Q: What does GGA-PBEsol give for AlB2-type TiB2 (-4.5% biaxial strain in the (0001) plane, other dimensions held)?
A: The calculated band gap E_g is 0.0 eV.
As measured, unstrained TiB2 (P6/mmm) has a band gap of 0 eV (a metal, no gap).

Task: estimate the GGA-PBEsol result for marcasite-type RuAs2 (at 6 GPa).
Answer: lattice constant a 5.389 angstrom, lattice constant b 6.119 angstrom, c-axis lattice parameter 2.925 angstrom, D_calc 8.638 g/cm^3, average nearest-neighbor distance 2.411 angstrom and shortest center-to-vertex distance in the As coordination polyhedron 2.411 angstrom
Experimentally, RuAs2 (Pnnm) has a = 5.41, b = 6.17 Å (on the paper's own axes). Experimentally, RuAs2 (marcasite, Pnnm) at ambient pressure has a density of 8.25 g/cm³ (from X-ray cell).

Task: estimate the r²SCAN result for omega-phase Hf.
Answer: ab-plane ρ × λ 16.57 10⁻¹⁶ Ω m², Hill-averaged Poisson ratio 0.242, longitudinal wave velocity of the polycrystalline aggregate 3.902 km s⁻¹, polycrystalline shear wave velocity 2.275 km s⁻¹ and Debye temperature (elastic) 267.9 K
In the lab, Hf (P63/mmc) shows a Poisson's ratio of 0.26 (293 K), a longitudinal speed of sound of 3671 m/s, or 3.671 km/s and a Debye temperature of 254 K. In the lab, Hf (hcp, P63/mmc) shows a transverse speed of sound of 2000 m/s.

Q: What does DFT-LDA give for MgZn2O3 in I4/mmm (-2.25% uniaxial strain along [001], other dimensions held)?
A: The electron effective mass m* is 0.26 mₑ.

Q: What does r²SCAN+rVV10 give for brucite MgH2O2 in P-3m1 (+3% biaxial strain in the (0001) plane, other dimensions held)?
A: The E_strained − E_unstrained is 8.562 meV/atom and the mean in-plane stress σ_∥ (positive = tensile) is 6.214 GPa.

Q: What does PBEsol on HSE06 bands+SOC give for AlB2N2P in I-4m2?
A: The orientation-averaged electron mobility at 300 K is 515.7 cm2/V·s, the electron mobility perpendicular to the c axis at 300 K is 690.5 cm2/V·s, the μ_e along c at 300 K is 166.2 cm2/V·s, the directionally averaged hole mobility at 300 K is 177.6 cm2/V·s, the μ_h (⊥ c, 300 K) is 225.4 cm2/V·s and the mobility of holes in the c direction at 300 K is 82.19 cm2/V·s.

Q: What does RPBE give for antifluorite Na2Se in Fm-3m (-0.5% biaxial strain in the (111) plane)?
A: The E_strained − E_unstrained is 0.172 meV/atom and the mean in-plane stress σ_∥ (positive = tensile) is -0.213 GPa.

Task: estimate the GGA-PBEsol result for GaBP2 in R3m (+1.5% uniaxial strain along [11-20]).
Answer: V/N 16 Å³/atom